Computed values

Calculations on Mn2GeSe4 [Cmmm, #65] with TM (remark: not the ground state) yield a net magnetic moment of 0.00 μB per atom. Calculations on AgSbTe [C2/c, #15] with HSE06 yield a calculated band gap of 0.68 eV. With HSE06, we obtain for Sc2In2S [R-3m, #166] (ε_[11-20] = -1%, uniaxial) a volume of 22.4 Å³ per atom. Experimentally, VO2 (P42/mnm) has a volume of 9.77 Å³/atom (diffraction). Calculations on rutile VO2 [P42/mnm, #136] with r²SCAN yield a volume of 9.7 Å³ per atom. Calculations on Be5Pt [F-43m, #216] ([001], [110] shear strain component = +3.38%) with r²SCAN yield a lowest optical phonon at the zone centre (negative if imaginary) of 269.3 cm⁻¹. With r2SCAN+D4, we obtain for Na6OSe2 [P-3m1, #164] (remark: without LO-TO splitting) a highest zone-center phonon frequency of 404 cm⁻¹. Calculations on ordered Ga1.5Al0.5NAs [Fmm2, #42] with PBEsol yield a formation energy of -0.25 eV per atom. Calculations on Ca5Sb2OTe [P4/mmm] with HSE06 yield a volume of 27.4 Å³ per atom.